First-principles data

When MgSe (zinc blende, F-43m) is measured, the band gap is 4.05 eV (300 K). Within HSE06@PBE, rock-salt MgSe [Fm-3m] is found to have a calculated largest energy gap near the Fermi level of 2.693 eV and a calculated HOMO-LUMO gap of 2.693 eV.

Within Tersoff (force field), Si4C [R3m] is found to have an average volume per atom of 16 Å³/atom.

Within PBE, a neutral missing scandium atom in ScLiSn [F-43m] (24-atom supercell, elemental reference states) is found to have a ΔEf of 0.7 eV.

Within PW91, a lanthanum dopant on a barium site in barium titanate [Pm] (1 of 6 replaced) (remark: doubtful: it includes the strain energy of another functional's geometry) is found to have a ΔE_sub of -0.8 eV.

A neutral missing tellurium atom (site 1 of 6) in a sheet of Bi3SbTe6 (supercell of 20 atoms) was studied in HSE06@PBE, where its calculated largest energy gap near the Fermi level equals 0.610 eV and its calculated HOMO-LUMO gap equals 0.610 eV.

The (10-10) face of alpha-nickel(II) sulfide (11.9 Å thick film) was studied in r2SCAN, where its work function Φ equals 5.5 eV.

Within rVV10, the (10-10) surface of HfN [P63/mmc] (5.5 Å film) (remark: doubtful) is found to have a mean density of states in a window of roughly ±0.2 eV centred on EF of 0.305 states/eV per atom.

Within PBEsol, a neutral magnesium interstitial in MgZnO2 [P3m1] (36-atom supercell, elemental reference states) is found to have a ΔEf of 0.9 eV.

Within PBEsol, Ni2GeSi [P21/m] is found to have a cell parameter a of 5.221 Å, a lattice parameter b of 3.376 Å, a length of lattice vector c of 5.654 Å, a volumetric mass density of 7.270 g/cc, a mean nearest-neighbour distance of 2.290 Å and a cell angle beta (conventional cell) of 90.09 deg.

Within PBE, a thin (010)-oriented layer of PtZnGa8 (~12 Å thick, indexed on the ordered crystal's axes, outermost Ga replaced by Al) is found to have a mean density of states in a window of roughly ±0.2 eV centred on EF of 0.389 states/eV per atom.

Within r2SCAN, Pb4TeSe3 [Pm-3m] is found to have an average volume per atom of 31 Å³/atom.

Experimentally, FeB (Pnma) has an ordered moment of 1.1 μB (for Fe, 4 K, magnetisation). iron monoboride [Pnma] was studied in PBE, where its mean density of states in a window of roughly ±0.2 eV centred on EF equals 0.777 states/eV per atom, its degree of spin polarisation around EF equals -75.60 % and its largest atomic spin magnetic moment equals 1.183 μ_B.

Within PBE, a carbon dopant on a nitrogen site (4-fold site) in AlBN2 [Pm] (1 of 16 replaced) is found to have a total magnetic moment per cell of 1 μ_B and a largest atomic spin magnetic moment of 0.520 μ_B.

An ultrathin sheet of HfZrSe2S2 was studied in HSE06 (remark: doubtful: it includes the strain energy of another functional's geometry), where its ΔE_mix vs. isostructural 2D HfZrS4 and 2D HfZrSe4 equals 2.361 meV/atom.

CsRbTiF6 [P3m1] was studied in PET-MAD-S 1.6+D3(BJ) (machine-learned potential), where its bulk modulus B0 equals 32 GPa.

The (110) face of ScHfRu2 [P4/mmm] (9.1 Å thick film) was studied in PBEsol (remark: doubtful: it includes the strain energy of another functional's geometry), where its E_surf equals 2.5 J m⁻².

A neutral In-on-Ga antisite in InGaO3 [R-3] (40-atom cell, from the pure elements) was studied in MACE-MPA-0 (machine-learned potential), where its ΔEf equals 0.9 eV.

As measured, CaAgP (P-62m) has a = 7.045, c = 4.174 Å (diffraction). Within PBEsol, CaAgP [P-62m] is found to have a cell parameter a of 6.924 Å, a length of lattice vector c of 4.145 Å, a volumetric mass density of 5.179 g/cc, a mean nearest-neighbour distance of 2.719 Å and a minimum interatomic distance of 2.638 Å.

Within PBE+D3(BJ), GaScO3 [P3m1] is found to have an average volume per atom of 12 Å³/atom.

Within optB88-vdW, ScIn5Y2N8 [Pm] (remark: doubtful) is found to have a hole conductivity effective mass (directional harmonic mean) of 0.605 m_0.

TiIrSi2 [Pmc2_1] was studied in r2SCAN, where its mean density of states in a window of roughly ±0.2 eV centred on EF equals 0.559 states/eV per atom.

The (110) surface of TiCrN2 [P4/mmm] (6.3 Å film) was studied in PBE, where its E_surf equals 1.1 J m⁻².

Within PBEsol, the (001) face of cubic V4GaS8 (9.6 Å thick film) is found to have an E_surf of 0.4 J m⁻².

A neutral missing tellurium atom (site 2 of 4) in W3MoS4Te4 [P3m1] (36-atom supercell, elemental reference states) was studied in PBE (remark: doubtful: it includes the strain energy of another functional's geometry), where its ΔEf equals 1.2 eV.